Computed values

We ran GGA-PBEsol on Rb2TlSbCl6 (space group Fm-3m, no. 225) and found that its volume is 34 Å³ per atom.
When TiNbWN3 (space group Imm2, no. 44) is calculated with TPSS, the volume is 10 Å³ per atom.
We ran GGA-PBE on CsRbZrCl6 (space group F-43m) (-0.8% uniaxial strain along [110]) and found that its volume is 33 Å³ per atom.
We ran GGA-PBEsol on Mo6O (space group P-31m, no. 162) and found that its volume is 14 Å³ per atom.
When Ta5C6 (space group P6_3/mcm, no. 193) is calculated with GGA-PBE, the volume is 12 Å³ per atom.
When Au3Ag2Cu2Al2 (space group P3m1) (at 1.5 GPa) is calculated with EAM (force field), the volume is 16 Å³ per atom.
We ran LDA on silicon carbide (space group R-3m, no. 166) and found that its volume is 11 Å³ per atom. In experiments on SiC (R3m), the volume is 10.36 Å³/atom (diffraction).
We ran MACE-MPA-0 (machine-learned potential) on Mg2Hg3Zn3S8 (space group P3m1, no. 156) and found that its volume is 23 Å³ per atom.
We ran MACE-MPA-0 (machine-learned potential) on titanium carbide (space group P6_3/mmc, no. 194) and found that its volume is 12 Å³ per atom. Experiment gives TiC (Fm-3m) a volume of 10.13 Å³/atom (diffraction).
When NbSiC2 (space group Cm, no. 8) is calculated with SevenNet-0 (machine-learned potential), the volume is 12 Å³ per atom.
We ran GGA-PBEsol on LaYPt4Ga4 (space group P4mm, no. 99) (biaxially strained by +1% in the (001) plane) and found that its volume is 19 Å³ per atom.
We ran r²SCAN on PtPdSi (space group F-43m, no. 216) ([001] axis strained uniaxially by -3%) and found that its volume is 15 Å³ per atom.
When MnFe2 (space group P-3m1, no. 164) (biaxially strained by -4.5% in the (0001) plane) is calculated with GGA-PBE (remark: doubtful: the cell isn't fully relaxed), the volume is 10 Å³ per atom.
When CoMnV2O7 (space group C2, no. 5) ([010] axis strained uniaxially by -1.5%) is calculated with MACE-MPA-0 (machine-learned potential), the volume is 13 Å³ per atom.
We ran PET-OMAD-S (machine-learned potential) on monoclinic AlNbO4 (space group C2/m) (+3% biaxial strain in the (100) plane) and found that its volume is 12 Å³ per atom.
We ran MACE-MPA-0 (machine-learned potential) on Mn6RuPd (space group P-6m2, no. 187) (biaxially strained by +1.5% in the (0001) plane) and found that its volume is 13 Å³ per atom.
When Tl2SnCl6 (space group Fm-3m) (-2.4% biaxial strain in the (001) plane) is calculated with GGA-PBEsol, the volume is 26 Å³ per atom. In the lab, unstrained Tl2SnCl6 (Fm-3m) shows a volume of 27.53 Å³/atom (diffraction).
When Sc2TaNbO8 (space group P2, no. 3) (ordered, space group P2, 75% unlike pairs) is calculated with GGA-PBEsol, the volume is 12 Å³ per atom.
We ran SevenNet-l3i5 (machine-learned potential) on HfTiVN3 (space group P3m1, no. 156) (biaxially strained by +1.6% in the (11-20) plane) and found that its volume is 10 Å³ per atom.
When fluorite-type cobalt disilicide (space group Fm-3m, no. 225) (biaxially strained by -0.5% in the (111) plane) is calculated with GGA-PBEsol, the volume is 12 Å³ per atom. In experiments on unstrained CoSi2 (Fm-3m), the volume is 12.87 Å³/atom (diffraction).
We ran r²SCAN on Sn3Zn2S5 (space group I4/mmm) and found that its volume is 22 Å³ per atom.
We ran PET-MAD-S 1.6 (machine-learned potential) on Li2CdSiSe4 (space group I-4, no. 82) and found that its volume is 24 Å³ per atom.
We ran MACE-MPA-0 (machine-learned potential) on CaAl2TiO6 (space group P4/mmm, no. 123) and found that its volume is 10 Å³ per atom.
When W2Ir3Cu3 (space group P-4m2) (at 15 GPa) is calculated with GGA-PBE, the volume is 13 Å³ per atom.
We ran LDA on rock-salt titanium nitride (biaxially strained by +1.5% in the (001) plane) and found that its volume is 9 Å³ per atom. Measurements on unstrained TiN (Fm-3m) find a volume of 9.49 Å³/atom (diffraction).
We ran PET-OMat-S (machine-learned potential) on W2MoO9 (space group Cmmm, no. 65) ([010] axis strained uniaxially by +0.75%) and found that its volume is 16 Å³ per atom.
When NiCu2 (space group I4/mmm, no. 139) (biaxially strained by +0.8% in the (001) plane) is calculated with MEAM (force field), the volume is 12 Å³ per atom.
We ran CHGNet 0.3.0 (machine-learned potential) on NiAs-type MoN (space group P63/mmc) (-2.25% biaxial strain in the (11-20) plane) and found that its volume is 10 Å³ per atom. In the lab, unstrained MoN (P63mc) shows a volume of 10.01 Å³/atom (diffraction).
We ran SevenNet-0 (machine-learned potential) on Y2GaSbN4 (space group P3m1, no. 156) (external pressure of 3 GPa) and found that its volume is 16 Å³ per atom.
When Sn2GeSi (space group P3m1) (+0.75% biaxial strain in the (0001) plane) is calculated with GGA-PBE, the volume is 29 Å³ per atom.
We ran GGA-PBEsol on MgZnO2 (space group P3m1, no. 156) (biaxially strained by +3% in the (0001) plane) and found that its volume is 12 Å³ per atom.
When Ga6P5As (space group P-4m2) is calculated with PET-MAD-S 1.6 (machine-learned potential), the volume is 21 Å³ per atom.